First-principles data

ordered SnS0.5Se0.5 in R-3m by PET-OMat-S (machine-learned potential) => volume 26.4 Å3/atom
RhS2 in Pa-3 by DFT (PBEsol) => volume 15.1 Å3/atom; vs experimental value: volume 14.40 Å³/atom (diffraction)